| compound | space group | case | theory | remark | result | observed |
|---|---|---|---|---|---|---|
| BVCGe | R3m | nanosheet, 1-layer slab | PBE+D3(BJ) | - | nearest-neighbor distance averaged over all atoms 1.957 Å; distance between the outermost atomic planes 4.226 Å; a-axis lattice constant 2.732 Å | - |
| Cd2SeTe | P-4m2 | antimony-on-selenium substitution, Sb doping level: 12.5% | GGA-PBEsol | - | a-axis lattice constant 4.487 Å; lattice parameter c 6.253 Å; average distance from the impurity site to the 4 nearest atoms 2.752 Å; relative change in volume per atom 0.864 % | - |
| W2NbS4Se2 | Cm | - | PBE+D3(BJ) | - | D(E_F) 0.366 states/eV per atom | - |
| potassium hexafluoroplatinate(IV) | P-3m1 | oxygen-on-fluorine substitution, O doping level: 5.56% | GGA-PBEsol | - | net μ_spin per cell 1 μ_B; maximum spin magnetic moment on a single atom 0.382 μ_B | - |
| collapsed tetragonal Ca122(100) surface | - | 3.9 Å thick film | GGA-PBEsol | doubtful | nearest-neighbor distance averaged over all atoms 2.373 Å; distance between the top and bottom atomic planes of the slab 2.838 Å; separation of the closest pair of atoms 2.280 Å | - |
| BiRuO3 | R3c | - | SevenNet-0 (machine-learned potential) | doubtful: it relaxed to a cell whose proportions differ from the given one's by over 8% | bulk modulus B_0 115 GPa | - |
| AlInAsSb | Pmm2 | - | DFT-LDA | - | average volume per atom 28 Å3/atom | - |
| Ag2CuAl(100) surface | I-4m2 | 3.8 Å thick film | EAM (force field) | - | surface energy γ 1.2 J m-2 | - |
| strontium titanate | P4mm | - | GGA-PBE | - | a-axis lattice constant 3.933 Å; lattice parameter c 3.983 Å; mass per unit volume 4.946 g/cc; nearest-neighbor distance averaged over all atoms 2.078 Å; mean nearest-neighbour (NN) distance of strontium for a coordination number of 12 2.794 Å | SrTiO3 (isometric, Pm-3m): density = 5.13 g/cm³ (single crystal) |
| Li18Si5Ge3 | P3m1 | - | GGA-PBE | - | formation energy from the elements -0.3 eV atom⁻¹ | - |
| MoNbO4 | P-42_1m | - | r²SCAN | doubtful: it includes the strain energy of another functional's geometry | formation energy from the elements -2.5 eV atom⁻¹ | - |
| Hf2SSe2Te | Cm | - | PBE+D3(BJ) | doubtful | DOS near E_F (about ±0.2 eV) 0.091 states/eV per atom | - |
| CdZnSSe(11-20) surface | P3m1 | 8.2 Å thick film | GGA-PBE | - | electron affinity (EA) 4.1 eV | - |
| HZO | P2_1/m | - | LAK | doubtful: it includes the strain energy of another functional's geometry | formation energy from the elements -3.8 eV atom⁻¹ | - |
| rhombohedral perovskite lanthanum chromite | - | cobalt-on-chromium substitution, 1 in every 6 substituted | GGA-PBE | - | energy of substitution 2.8 eV | - |
| HfNF | Pmn2_1 | - | GGA-PBE | - | speed of sound (shear waves, polycrystal) 2.606 km/s; Debye temperature (elastic) 359.8 K | - |
| NbWMoSi6 | Fmm2 | neutral interstitial oxygen, vs. pure elements, 27 atoms/cell | GGA-PBEsol | doubtful: it includes the strain energy of another functional's geometry | formation energy E_f 1.0 eV | - |
| D03 Cu3Al | Fm-3m | Co substituting for Cu (next to 4 Al and 4 Cu), 1 in 24 | GGA-PBE | doubtful: it includes the strain energy of another functional's geometry | energy of substitution -0.1 eV | - |
| LaTiAl4(11-20) surface | P6/mmm | 6.7 Å thick film | r²SCAN | - | surface energy γ 1.2 J m-2 | - |
| Hf2SnS6 | - | neutral hafnium vacancy in a sheet, vs. pure elements, 27 atoms/cell | r²SCAN | doubtful: it includes the strain energy of another functional's geometry | formation energy E_f 7.9 eV | - |
| Ti4NiPt3Si4 | P-43m | - | GGA-PBE | doubtful | static dielectric constant κ 25 | - |
| NbS2 | - | neutral S vacancy in a sheet, 36-atom cell | r²SCAN | - | distance between the outermost atomic planes 3.170 Å; average outward displacement of the defect's nearest neighbors 0.267 Å; maximum host-atom displacement 0.674 Å | - |
| VCl3 | - | Mg substituting for V in a sheet, 25% Mg | GGA-PBEsol | - | work function φ 6.1 eV | - |
| tungsten mononitride(10-10) surface | P6_3mc | 7.5 Å thick film | GGA-PBEsol | - | surface energy γ 1.6 J m-2 | - |
| bismuth oxyselenide | I4/mmm | neutral bismuth vacancy, vs. pure elements, 25 atoms/cell | GGA-PBEsol | doubtful: it includes the strain energy of another functional's geometry | formation energy E_f 4.5 eV | - |
| Ge3Si3N8 | Pm | cerium-on-silicon substitution (site 2 of 3), 1 in every 6 substituted | r²SCAN | doubtful: it includes the strain energy of another functional's geometry | energy of substitution 2.3 eV | - |
| Hf2S3O | P21 | (001) surface, 13.1 Å film | GGA-PBE | - | electron affinity (EA) 3.8 eV | - |
| beta-tin nitride(0001) surface | P6_3/m | 8.7 Å thick film | r²SCAN | - | ionisation energy 5.9 eV | Sn3N4 (Fd-3m): ionisation energy = 5.9 eV (film) |
| WMoSe3Te | C2/m | - | rev-vdW-DF2 | - | calculated lowest direct band-gap energy E_dir 1.050 eV | - |
| WMoN2 | P3m1 | neutral molybdenum vacancy (site 1 of 2), supercell size: 32 atoms | DFT-LDA | - | DOS near E_F (about ±0.4 eV) 0.347 states/eV per atom | - |
| CsHg2 | Fd-3m | neutral Cs vacancy, 24-atom cell | GGA-PBE | - | average outward displacement of the defect's nearest neighbors 0.044 Å; maximum host-atom displacement 0.873 Å | - |
| HfZrC2 | P4/mmm | (110) surface, 7.0 Å film | GGA-PBE | - | calculated band gap E_g 0.0 eV | - |